Simulation summary

At the DFT-PBEsol level, wurtzite BeS in P6_3mc (-1% biaxial strain parallel to (0001)) shows a volume of 13.9 Å³/atom.
According to r2SCAN+rVV10, BeCd3S2Se2 in R3m (+0.5% biaxial strain in the (10-10) plane) has a volume of 23.9 Å³/atom.
According to MS0, cubic diamond (C) (under uniaxial strain of -1.2% in the [111] direction) has a volume of 5.6 Å³/atom. As measured, unstrained C (Fd-3m) has a volume of 5.67 Å³/atom (323 K, diffraction).
At the DFT (LDA) level, ordered Hf0.75Zr0.25O2 in P-4m2 shows a volume of 10.6 Å³/atom.
According to DFT-r2SCAN, ordered Ta5Mo0.5W0.5 in P-1 has a volume of 17.6 Å³/atom.
According to SCAN+rVV10, SnMoTe4 (tin molybdenum telluride) in Pmmn has a volume of 28.7 Å³/atom.
At the r2SCAN+D3(BJ)-ATM level, In2Se3 (indium selenide) in Cm shows a volume of 26.3 Å³/atom. As measured, In2Se3 (R-3m) has a volume of 27.85 Å³/atom (diffraction).
At the DFT-PBEsol level, CsScS2 (cesium scandium sulfide) in P6_3/mmc (pressurized to 1.5 GPa) shows a volume of 24.1 Å³/atom.